DFT-HSE06 run on BaSrSnO4 (Cmcm), Ag substituting for Sr, 1 in 6 finished: calculated largest energy gap near the Fermi level = 3.181 eV, calculated E_LUMO − E_HOMO = 0.661 eV, total magnetic moment per cell = 1 μB, largest local magnetic moment (spin contribution) = 0.284 μB
HSEsol run on YAu2 (I4/mmm), (001) surface, 4.5 Å film finished: calculated band gap = 0.00 eV
HISS run on Al4CuMo (101) (P4/mmm), d_slab = 16.9 Å finished: electron work function = 4.34 eV
DFT (LDA) run on ordered Zr0.5Ti0.5B2 (11-20) (P6/mmm), d_slab = 9.3 Å (remark: doubtful: it includes the strain energy of another functional's geometry) finished: surface energy per unit area = 4.26 J/m^2
DFT-HSE06 run on ordered chalcopyrite zinc tin diphosphide, Re on the Zn site, 1 out of 8 finished: substitution energy E_sub = 2.45 eV
HSEsol run on Nb2Si3C5 (P3m1), neutral C vacancy (site 2 of 5), 40-atom cell finished: N(E) within ~0.4 eV of EF = 0.279 states/eV per atom
DFT-HSE06 run on CuScSe2 (P2/m), Te on the Se site (next to 2 Cu and 3 Sc), 1 out of 16 (remark: doubtful: it includes the strain energy of another functional's geometry) finished: substitution energy E_sub = 0.87 eV
vdW-DF-C09 run on In2IrCa (Cmcm) finished: N(E) within ~0.2 eV of EF = 0.471 states/eV per atom
DFT-HSE06 run on PbMgF6 (R-3) (remark: doubtful) finished: calculated largest energy gap near the Fermi level = 5.442 eV
DFT-HSE06 run on InIr2Ti2 (P4/mbm) finished: N(E) within ~0.4 eV of EF = 0.495 states/eV per atom
DFT-r2SCAN run on K2AuAgO4 (Amm2), neutral Au vacancy, 32-atom cell, from the pure elements finished: ΔEf = 4.60 eV
DFT-PBEsol run on EuCl2 (europous chloride) (Pnma), (010) slab, d_slab = 4.4 Å finished: net spin moment = 2.33 Bohr magnetons per atom
DFT-r2SCAN run on CaC2 (calcium dicarbide) (P4_2/mnm) finished: mean atomic volume = 17.3 Å³ per atom [measured: CaC2 (P-1): volume = 16.32 Å³/atom (diffraction)]
DFT-PBEsol run on Co3Ta (P6_3/mmc), Rh on the Co site, 1 out of 18 finished: N(E) within ~0.4 eV of EF = 1.080 states/eV per atom
DFT-PBEsol run on Au3Zr (100) (Pmmn), d_slab = 9.6 Å finished: calculated band gap = 0.00 eV
r2SCAN+SOC run on Pb7S5SeTe (Imm2), neutral vacant S site (site 3 of 5), vs. pure elements, 28 atoms/cell (remark: doubtful: it includes the strain energy of another functional's geometry) finished: ΔEf = 1.85 eV
DFT-PBEsol run on ordered Y3GaSe4.5S1.5 (P1) finished: mean atomic volume = 24.4 Å³ per atom
DFT-PBEsol run on CaRbBrI2 (P2_1/m), Se on the Br site, 1 out of 6 finished: total magnetic moment per cell = 1 μB
DFT-r2SCAN run on ordered In0.6Ga0.4Sb (I-4m2) finished: cell length a = 4.515 Å, c-axis length = 32.00 Å, calculated density = 5.563 g cm⁻³, mean nearest-neighbour (NN) spacing = 2.743 Å, shortest interatomic contact = 2.695 Å
DFT-PBEsol run on Sc4Ir2Rh (R-3m), (0001) surface, 14.6 Å film finished: surface energy per unit area = 1.17 J/m^2
DFT-HSE06 run on TiNaKF6 (P312) finished: calculated largest energy gap near the Fermi level = 7.319 eV, calculated E_LUMO − E_HOMO = 7.319 eV
DFT-HSE06 run on K2VBr6 (C2/m), (001) surface, 17.8 Å film finished: surface energy per unit area = 0.05 J/m^2
DFT-r2SCAN run on ordered PtSe0.5S0.5 (P4/mmm) finished: bulk modulus B0 = 155 GPa
DFT-HSE06 run on Zr3NO (R-3), neutral vacant Zr site, vs. pure elements, 30 atoms/cell (remark: doubtful: it includes the strain energy of another functional's geometry) finished: ΔEf = 3.39 eV
r2SCAN+SOC run on Ag2SrLi2P2 (R-3m), S on the P site, 1 out of 8 finished: substitution energy E_sub = -0.44 eV
PET-OMat-S (machine-learned potential) run on Ni2Cu5MnCa4As8 (I-42m) finished: G_VRH = 30.95 GPa, isotropic Young's modulus in the Voigt–Reuss–Hill (VRH) scheme = 81.44 GPa, max. Γ phonon freq. (computed cell) = 250.8 cm-1, E_mix (ref. Ca2Cu3NiAs4 and Ca2Mn3NiAs4, both P-4m2) = -15.66 meV atom⁻¹, Poisson's ratio (Hill) = 0.316, longitudinal sound velocity vl (polycrystalline) = 4.428 km s⁻¹
DFT-PBEsol run on Zn5Pd6Y (010) (Cmmm), d_slab = 6.2 Å finished: surface energy per unit area = 1.57 J/m^2
MACE-MPA-0 (machine-learned potential) run on Ba2Ga7Sn (C222), Cu substituting for Ga (site 3 of 5), 1 in 21 finished: substitution energy E_sub = 0.46 eV
r2SCAN-L run on SrLaNiO4 (Cmcm) finished: calculated band gap = 0.00 eV
HSE06+D3(BJ) run on MoW2Ta2S10 (Cm), 2D form, number of layers: 1 finished: ionization potential (IP) = 6.16 eV
DFT (LDA) run on ZnCaBaTe3 (Cmcm), neutral vacant Te site (5-fold site), vs. pure elements, 36 atoms/cell (remark: doubtful: it includes the strain energy of another functional's geometry) finished: ΔEf = 3.09 eV
PBEsol+SOC run on Cu2NpGe2 (I4/mmm) finished: calculated band gap = 0.00 eV